First-principles data

Compound, Space group, System, Method, Remark, Result, experiment
BeZnIBr3, "P1, No. 1", -, LDA, doubtful: it includes the strain energy of another functional's geometry, alloy formation enthalpy from the I222 parent compounds BeZnI4 and BeZnBr4 4.859 meV atom⁻¹, -
CsY2TlS4, "P-6m2, No. 187", -, GGA-PBEsol, without LO-TO splitting, ω_max(Γ) 304 cm-1, -
SnPbBe2SeTe3, "Pm, No. 6", -, GGA-PBEsol, -, VRH shear modulus G 20.46 GPa; Hill Young's modulus E_H 52.33 GPa; Poisson's ratio (Voigt–Reuss–Hill average) 0.279; polycrystalline longitudinal elastic wave velocity v_l 3.272 km s⁻¹; aggregate shear-wave velocity V_S 1.811 km s⁻¹; Debye temperature (elastic) 200.7 K, -
Ta2Se3, "P2_1/m, No. 11", -2.4% isotropic strain within the (100) plane, r²SCAN, -, average volume per atom 19.7 Å^3/atom, -
WZr2S3Se3, "P3m1, No. 156", -, rVV10, -, B_0 40 GPa, -
BaNi2As2, "P-3m1, No. 164", -, WC, -, density of states N(E) averaged over approximately E_F ± 0.2 eV 0.624 states/eV per atom, -
SrSiSn3, Fmm2, -, HSE06, -, computed band gap E_g 0.00 eV, -
ScGa2AlN4, R-3m, -, GGA-PBEsol, -, orientationally averaged effective hole mass (harmonic average) 0.700 m_0; VRH shear modulus G 136.8 GPa; Hill Young's modulus E_H 343.1 GPa; C11 470.8 GPa; C12 133.2 GPa, -
RbKBr2, Fm-3m, on the lattice of RbKCl2, SOGGA, without LO-TO splitting, ω_max(Γ) 123 cm-1, -
BaCuAs, "P-6m2, No. 187", same cell size and shape as BaPdAs, PET-OMat-S (machine-learned potential), without LO-TO splitting, ω_max(Γ) 152 cm-1, -
kesterite Ag2ZnSnTe4, -, +1.5% isotropic strain within the (001) plane, PET-OMat-S (machine-learned potential), without LO-TO splitting, ω_max(Γ) 165 cm-1, -
alpha-TiPt, -, +1% isotropic strain within the (001) plane, MACE-MPA-0 (machine-learned potential), -, minimum optical phonon frequency ω_min at the Γ point (imaginary modes negative) 63.09 cm-1, -
RuPt2Li, "P4/mmm, No. 123", -, optPBE-vdW, -, formation energy -0.21 eV/atom, -
AgInSn, "P2/m, No. 10", -, PET-MAD-S 1.6 (machine-learned potential), -, formation energy 0.04 eV/atom, -
SnO2, "P2_1/c, No. 14", -, HSE06, -, computed minimum vertical band gap 2.751 eV, "SnO2 (rutile, P42/mnm): band gap 3.8 eV (powder, UV-vis-NIR diffuse reflectance)"
HfS3, P21/m, +5.4% shear strain between [100] and [010], r²SCAN+rVV10, -, elastic strain energy 7.047 meV atom⁻¹; shear component of the stress tensor 2.057 GPa, -